Experiment gives undoped BaCu3InS4 (Ama2) a band gap of 2.02 eV (UV-vis diffuse reflectance). hybrid DFT (HSE06) predicts that a Sb substitutional on S (Sb_S) (site 1 of 3) in BaCu3InS4 (space group #40) (1 out of 16) has a calculated maximum gap around the Fermi energy of 1.454 eV and a calculated HOMO-LUMO energy gap ΔEHL of 0.000 eV.
vdW-DF3-opt2 predicts that a neutral Se-on-Zr antisite defect (Se_Zr) (next to 1 S, 4 Se and 1 Te) in a sheet of Zr3S2Se3Te (27-atom supercell) has a calculated maximum gap around the Fermi energy of 0.310 eV and a calculated HOMO-LUMO energy gap ΔEHL of 0.310 eV.